Computed values

compound, space group, case, method, remark, highest phonon wavenumber at q = 0 (without LO–TO splitting) [cm⁻¹], experimental value
PtNbSe4, P2/m, on the lattice of ZrNbSe4, HSE06+D3(BJ), without LO-TO splitting, 272, -
Sr5CaAg4Hg2, C2/m, on the lattice of Sr5CaAg4Zn2, PBEsol, without LO-TO splitting, 161, -
IrNaS2, R-3m, -, PET-OMAD-S (machine-learned potential), without LO-TO splitting, 342, -
Cs2LaBiS4, P2/m, on the lattice of Rb2LaBiS4, r2SCAN, without LO-TO splitting, 270, -
CaBaS2, R-3m, biaxially strained by -0.8% in the (0001) plane, PBEsol, without LO-TO splitting, 249, -
TiCd2Se2S2, Fmm2, cell parameters taken from Cd2SnSe2S2, r2SCAN, without LO-TO splitting, 412, -
PdNiGe, P4/nmm, +1.5% uniaxial strain along [110], HSE06, without LO-TO splitting, 300, -
zinc-blende GaN, -, at 12 gigapascals, PBEsol, without LO-TO splitting, 580, GaN (F-43m) at ambient pressure: highest zone-centre phonon = 552 cm⁻¹
Cu2MgS2, R-3m, -, r2SCAN, without LO-TO splitting, 343, -
BeHg4SeTe4, R3m, -, PET-OMAD-S (machine-learned potential), without LO-TO splitting, 461, -
SrCa2Cl6, P-62m, cell parameters taken from Ca2SrBr6, PBEsol, without LO-TO splitting, 187, -
HgZnSSe, R3m, -, PET-MAD-S 1.6 (machine-learned potential), without LO-TO splitting, 289, -
NiCoLaAs2, I-4m2, -, MACE-MPA-0 (machine-learned potential), without LO-TO splitting, 231, -
Tl4CdP4S, R3m, at 0.5 gigapascals, r2SCAN, without LO-TO splitting, 310, -
InZnTiHf, P4mm, -, r2SCAN, without LO-TO splitting, 225, -
Fe2Mn, Cmcm, biaxially strained by -1.2% in the (100) plane, PBEsol, without LO-TO splitting, 336, -
CaSrNCl, P6_3mc, -, PBEsol, without LO-TO splitting, 481, -
PdGe, P213, at 5 GPa, PET-OMAD-S (machine-learned potential), without LO-TO splitting, 209, -
Al4SiC4, P63mc, +2% uniaxial strain along [1-100], PBEsol, without LO-TO splitting, 890, -
InHg2KSe4, I222, "+4.5% shear, axes [100] and [010]", r2SCAN, without LO-TO splitting, 245, -
Zn2AgMo, P4/mmm, -, PET-OMat-S (machine-learned potential), without LO-TO splitting, 221, -
Na8SF6, R-3, -, HSE06, without LO-TO splitting, 316, -
W2Se3Te, P3m1, biaxially strained by +3% in the (0001) plane, optB88-vdW, without LO-TO splitting, 276, -
CdPtSn2O6, Cmmm, +1.5% uniaxial strain along [001], PBEsol, without LO-TO splitting, 701, -